Calculated properties

Compound  Symmetry  lab value  Theory  Result
WCuAgSe$_4$  I222, #23  -  HSE06 hybrid DFT  calculated least direct gap 2.12 eV
Ac$_2$YbS$_4$  I$\bar{4}$2d, #122  -  HSE06 hybrid DFT  calculated least direct gap 2.04 eV
cubic double perovskite AlSr$_2$SbO$_6$  -  -  HSE06 hybrid DFT  calculated least direct gap 4.25 eV; density 5.97 g/cm³; energy above competing phases -3 meV/atom
CrSeI  P4$_2$/mmc, #131  -  HSE06 hybrid DFT  calculated least direct gap 0.59 eV
AgI  P$\bar{6}$m2, #187  AgI (P63mc): band gap = 2.8 eV  HSE06 hybrid DFT  calculated least direct gap 2.04 eV
BiB$_3$O$_6$  C2, #5  BiB3O6 (α, C2): density = 5.033 g/cm³ (single crystal)  HSE06 hybrid DFT  calculated least direct gap 5.95 eV; calculated band gap with spin-orbit coupling 4.79 eV; density 3.53 g/cm³; energy above competing phases 61 meV/atom
Ta$_2$SrO$_6$  Pnma, #62  band gap = 4.4 eV (orthorhombic)  r2SCAN meta-GGA  calculated least direct gap 3.82 eV
Rb2PdCl4  P4/mmm  -  HSE06 hybrid DFT  calculated least direct gap 3.24 eV
SrCsH$_3$  Pm$\bar{3}$m, #221  -  HSE06 hybrid DFT  calculated least direct gap 3.83 eV
Cs$_3$OBr  P6$_3$/mmc, #194  -  HSE06 hybrid DFT  calculated least direct gap 3.01 eV
Bi2NbSbO8  C2  -  HSE06 hybrid DFT  calculated least direct gap 3.52 eV
CuBiBaS$_3$  Cmcm, #63  -  HSE06 hybrid DFT  calculated least direct gap 2.26 eV
Si$_{17}$N$_{21}$  C2/m, #12  -  r2SCAN meta-GGA  calculated least direct gap 3.05 eV
CdGeO$_3$ ilmenite  -  CdGeO3 (diopside type, C2/c): density = 5.7 g/cm³ (direct density measurement)  HSE06 hybrid DFT  calculated least direct gap 3.54 eV; density 6.85 g/cm³; energy above competing phases 24 meV/atom
YRbO$_2$  P6$_3$/mmc, #194  -  HSE06 hybrid DFT  calculated least direct gap 5.57 eV
PbRbIBr$_2$  P4/mbm, #127  -  HSE06 hybrid DFT  calculated least direct gap 2.14 eV